Calculations on orthorhombic CdPt$_3$O$_6$ (space group Cmmm, #65) with HSE06 yield a theoretical electronic band gap of 1.21 eV.
Calculations on orthorhombic AcTaO$_4$ (space group Cmc2$_1$, #36) with HSE06 yield a theoretical electronic band gap of 4.87 eV.
Calculations on monoclinic Li$_2$Er$_2$B$_2$SeO$_{10}$ (space group P2$_1$/c, #14) with HSE06 (remark: 4f levels left out) yield a theoretical electronic band gap of 4.47 eV.
Experimentally, GaAl2N3 (alloy, P63mc) has a band gap of 4.87 eV (film, optical transmittance and reflectance). Calculations on monoclinic GaAl$_2$N$_3$ (space group Cm, #8) with G0W0 with spin-orbit coupling yield a theoretical electronic band gap of 5.23 eV.
Calculations on AgIn2AsTe2 (space group I-4m2) with HSE06 yield a theoretical electronic band gap of 0.52 eV.
Calculations on InSbTe3 (space group R3m) with r2SCAN+rVV10 yield a theoretical electronic band gap of 0.11 eV.
Calculations on tetragonal BaLa$_2$Sc$_2$O$_7$ (space group P4$_2$/mnm, #136) with HSE06 yield a theoretical electronic band gap of 5.33 eV.
Calculations on tetragonal Mg$_3$Ta$_2$O$_8$ (space group I4$_1$/a, #88) with HSE06 yield a theoretical electronic band gap of 5.93 eV.
When LiYF4 (I41/a) is measured, the band gap is 10.0 eV (scheelite). With DD-r2SCANH with spin-orbit coupling, we obtain for tetragonal LiYF$_4$ a theoretical electronic band gap of 13.65 eV.
Experiment gives Cd0.25Zn0.75S (alloy, P63mc) a band gap of 3.2 eV (film, optical absorption). With DD-r2SCANH with spin-orbit coupling, we obtain for cubic ordered Cd$_{0.25}$Zn$_{0.75}$S (space group P$\bar{4}$3m, #215) a theoretical electronic band gap of 3.51 eV.
Calculations on cubic ordered Cd$_{0.75}$Zn$_{0.25}$S (space group P$\bar{4}$3m, #215) with DD-RSH-CAM with spin-orbit coupling yield a theoretical electronic band gap of 2.91 eV.
With r²SCAN, we obtain for orthorhombic Lu$_2$ZnN (space group Cmcm, #63) a theoretical electronic band gap of 0.00 eV.
Calculations on Hg2BeTe3 (space group Cmc21) with r2SCAN+rVV10 yield a theoretical electronic band gap of 0.81 eV.
With HSE06, we obtain for tetragonal KInTe$_2$ (space group I4/mcm, #140) a theoretical electronic band gap of 1.81 eV.
With DD-RSH-CAM with spin-orbit coupling, we obtain for BaGe4O9 (space group P321) a theoretical electronic band gap of 7.30 eV.
In the lab, CaSnO3 (R-3) shows a band gap of 4.4 eV (powder, optical absorption). Calculations on rhombohedral CaSnO$_3$ (space group R$\bar{3}$, #148) with HSE06 yield a theoretical electronic band gap of 4.80 eV.
Calculations on tetragonal Hg$_5$Ga$_2$Te$_8$ (space group I$\bar{4}$m2, #119) with HSE06 yield a theoretical electronic band gap of 0.79 eV.
With HSE06, we obtain for DySF (space group P4/nmm) (remark: 4f levels left out) a theoretical electronic band gap of 2.16 eV.
Calculations on trigonal Mg$_2$Ga$_2$Se$_5$ (space group P$\bar{3}$m1, #164) with an optimally tuned hybrid with spin-orbit coupling yield a theoretical electronic band gap of 1.71 eV.
Calculations on tetragonal Ag$_2$SiP$_2$ (space group I$\bar{4}$2d, #122) with HSE06 yield a theoretical electronic band gap of 0.74 eV.
With an optimally tuned hybrid with spin-orbit coupling, we obtain for triclinic AgZn$_3$GaS$_5$ (space group P1, #1) a theoretical electronic band gap of 3.44 eV.
Calculations on Sc6TeO12 (space group R-3) with HSE06 yield a theoretical electronic band gap of 5.57 eV.
With HSE06, we obtain for monoclinic GeSiTe$_3$ (space group P2$_1$/c, #14) a theoretical electronic band gap of 0.89 eV.
Experimentally, CuAlTe2 (I-42d) has a band gap of 2.06 eV. With HSE06, we obtain for CuAlTe2 (space group I-42d) a theoretical electronic band gap of 2.26 eV.
Calculations on cubic ordered ZnSe$_{0.25}$S$_{0.75}$ (space group P$\bar{4}$3m, #215) with HSE06 yield a theoretical electronic band gap of 2.95 eV.
Calculations on cubic Mg$_6$NiO$_8$ (space group Fm$\bar{3}$m, #225) with r2SCAN+U yield a theoretical electronic band gap of 2.06 eV.
Calculations on SiSeS (space group P21/c) with B3LYP yield a theoretical electronic band gap of 4.39 eV.
As measured, CuAlBr4 (P-42c) has an optical gap of 4.39 eV (powder, diffuse reflectance onset). Calculations on tetragonal CuAlBr$_4$ (space group P$\bar{4}$2c, #112) with DD-r2SCANH with spin-orbit coupling yield a theoretical electronic band gap of 5.32 eV.
With DD-r2SCANH with spin-orbit coupling, we obtain for pyrite-type MgTe$_2$ a theoretical electronic band gap of 1.85 eV.
Measurements on YBiO3 (defective fluorite-type cubic, Fm-3m) find a smallest direct gap of 3.6 eV (film, spectroscopic ellipsometry and optical transmission). With DD-r2SCANH with spin-orbit coupling, we obtain for rhombohedral YBiO$_3$ (space group R3c, #161) a theoretical electronic band gap of 4.50 eV.
Calculations on orthorhombic MgMo$_2$O$_5$ (space group Cmcm, #63) with r2SCAN+U yield a theoretical electronic band gap of 1.68 eV.
With r²SCAN, we obtain for LiNi5 (space group C2/m) a theoretical electronic band gap of 0.00 eV.